DFT results

crystal & space group & system & theory & remark & result & observed \\
\hline
hcp Zn & P6$_3$/mmc, No. 194 & - & DFT-PBE & - & atomic volume 14.9 Å3/atom & volume = 15.21 Å³/atom (diffraction) \\
Mn$_3$CoNi$_4$ & Cmmm, No. 65 & under biaxial strain of -1.6% in the (001) plane & MEAM (force field) & doubtful: it relaxed to a cell whose proportions differ from the given one's by over 8% & elastic strain energy 5.571 meV per atom; half-trace of the in-plane stress tensor (compression negative) -4.909 GPa & - \\
Ge$_5$Si & P$\bar{3}$m1, No. 164 & under biaxial strain of -2% in the (0001) plane & DFT-PBEsol & - & atomic volume 21.7 Å3/atom & - \\
KO$_3$Cl & Pnma, No. 62 & +6.75% shear deformation between [001] and [100] & DFT-r2SCAN & - & elastic strain energy 1.860 meV per atom; shear component of the stress tensor 0.517 GPa & - \\
BP & P63/mmc & - & GFN1-xTB (tight binding) & - & arithmetic mean of the Voigt and Reuss shear moduli 39.00 GPa; polycrystalline Young's modulus (Hill) 100.0 GPa; elastic stiffness c11 414.5 GPa; elastic stiffness c12 159.7 GPa; elastic stiffness c13 2.51 GPa & BP (F-43m): shear modulus = 136 GPa, Young's modulus = 324 GPa \\
InGa$_2$PAs$_2$ & P3m1, No. 156 & ε_[1$\bar{1}$00] = -2.4%, uniaxial & GFN1-xTB (tight binding) & - & elastic strain energy 3.239 meV per atom; uniaxial stress (tension positive) -1.804 GPa & - \\
MgCdSSe & R3m, No. 160 & - & DFT-PBE & - & enthalpy of formation -0.88 eV atom⁻¹ & - \\
GaAl$_4$Sb$_5$ & Cm, No. 8 & under biaxial strain of -1.2% in the (100) plane & DFT-PBE & - & atomic volume 29.7 Å3/atom & - \\
In$_2$SeS & P$\bar{6}$m2, No. 187 & under biaxial strain of -1% in the (0001) plane & vdW-DF-C09 & - & atomic volume 27.2 Å3/atom & - \\
PtNi$_3$Ge$_2$Si$_2$ & Pm, No. 6 & under biaxial strain of -0.5% in the (001) plane & DFT-PBEsol & - & computed band gap E$_g$ 0.00 eV & - \\
Cd$_5$HgS$_6$ & P3m1, No. 156 & - & DFT (LDA) & - & m$_h$* (harmonic average over directions) 0.219 mₑ & - \\
TiCo$_2$Ta & P4/mmm, No. 123 & - & DFT-PBEsol & - & near-Fermi-level density of states (DOS, window half-width ≈ 0.4 eV) 1.082 states/eV per atom; maximum spin magnetic moment on a single atom 0.834 Bohr magnetons & - \\
GeSiO4 & I-4 & -1.2% biaxial strain in the (110) plane & PBE0@PBE & - & computed band gap E$_g$ 7.58 eV & - \\
RbCd$_2$BO$_3$F$_2$ & R32, No. 155 & - & DFT-PBE & - & enthalpy of formation -1.96 eV atom⁻¹ & - \\
Sb2B3N5 & R3m & - & DFT-PBEsol & - & density 6.082 g/cm^3; mean nearest-neighbour distance 1.723 Å; unit-cell parameter a 2.838 Å; length of lattice vector c 40.62 Å; avg. NN distance at the Sb site (4 neighbors) 2.188 Å & - \\
HfZr3Nb2N6 & P3m1 & +1% biaxial strain in the (0001) plane & DFT-PBEsol & - & atomic volume 11.4 Å3/atom & - \\
Ga$_3$Nb$_3$N$_8$ & Pm, No. 6 & - & PET-MAD-S 1.6 (machine-learned potential) & without LO-TO splitting & maximum zone-center phonon frequency (no LO-TO splitting) 903 1/cm & - \\
Ag3Sn4 & Amm2 & - & MS2 & - & near-Fermi-level density of states (DOS, window half-width ≈ 0.2 eV) 0.358 states/eV per atom & - \\
TiPdGe$_2$ & Pmn2$_1$, No. 31 & - & DFT-PBE & - & atomic volume 16.6 Å3/atom & - \\
Pb$_2$RuNbO$_6$ & I4/m, No. 87 & - & DFT-PBE & - & enthalpy of formation -1.57 eV atom⁻¹ & - \\
W3ReSe8 & P-6m2 & at 4.5 GPa & DFT (LDA) & doubtful: the average over energy may be far from the value at the Fermi level itself, and can even change the other way & near-Fermi-level density of states (DOS, window half-width ≈ 0.4 eV) 0.233 states/eV per atom & - \\
TiTaNbC3 & I4mm & - & SevenNet-l3i5 (machine-learned potential) & - & bulk modulus B$_0$ 288 GPa & - \\
YAgSTe & Pmm2, No. 25 & under biaxial strain of +2% in the (001) plane, other dimensions fixed & DFT-PBEsol & doubtful: the gap is so narrow that the bands may be inverted & m$_h$* (harmonic average over directions) 0.683 mₑ & - \\
SrHfO$_3$ & P4/mbm, No. 127 & - & DFT (LDA) & - & enthalpy of formation -3.81 eV atom⁻¹ & SrHfO3 (monoclinic): formation enthalpy = -1827 kJ/mol \\